DFT results

Formula & Space group & Functional & Remark & ΔHf [eV per atom] & lab value \\
\hline
LaPb3 & #221 & SCAN & - & -0.6 & formation enthalpy = -229 kJ/mol (give or take 0.022, at 300 K, by direct isoperibol calorimetry) \\
Sn3WO8 & Immm & DFT-PBEsol & - & -1.8 & - \\
Zr2RuC & P63/mmc & DFT-r2SCAN & - & -0.6 & - \\
In3W & #225 & rSCAN & doubtful: it includes the strain energy of another functional's geometry & 0.9 & - \\
BeMgZnTe3 & #156 & PET-OMAD-S (machine-learned potential) & - & -0.5 & - \\
SnPb2S2Se & #139 & DFT-r2SCAN & - & -0.6 & - \\
Sr6SnPbO2 & Fm-3m & DFT-PBE & - & -1.5 & - \\
WNbGeSi3 & #99 & DFT-PBE & - & -0.3 & - \\
Ti2CuAl & #123 & DFT-PBE & - & -0.2 & - \\
ordered Cs0.25Rb0.75Br & #221 & DFT (LDA) & - & -2.2 & - \\
GaYN2 & #115 & DFT-PBE & doubtful: it includes the strain energy of another functional's geometry & -0.8 & - \\
AgMo3 & Pm-3m & TPSS & - & 0.4 & - \\
LiGa2Sn & #225 & DFT-PBEsol & - & -0.1 & - \\
Na2In & #140 & DFT-r2SCAN & - & -0.1 & - \\
LiNi3H4 & Pm-3m & DFT-PBEsol & - & -0.2 & - \\
Ru2GeSi & Fm-3m & DFT-PBE & doubtful: it includes the strain energy of another functional's geometry & -0.4 & - \\
TiWRuCu & #99 & DFT (LDA) & doubtful: it includes the strain energy of another functional's geometry & -0.1 & - \\
LiBGeO4 & #82 & WC & - & -2.2 & - \\
BeZnS2 & #156 & DFT-PBEsol & - & -0.9 & - \\
CV2 & P-3m1 & DFT-PBEsol & - & -0.5 & CV2 (phase not stated): formation enthalpy = -35.4 kcal/mol (298 K) \\
Cu3AgBr4 & Pm-3m & DFT-PBEsol & - & -0.2 & - \\
BeMoO4 & F-43m & DFT (LDA) & - & -2.5 & - \\
CO2 & I-42d & MACE-MPA-0 (machine-learned potential) & - & -1.1 & - \\
ordered Ta0.4Nb0.6 & #166 & DFT-PBEsol & - & 0.0 & - \\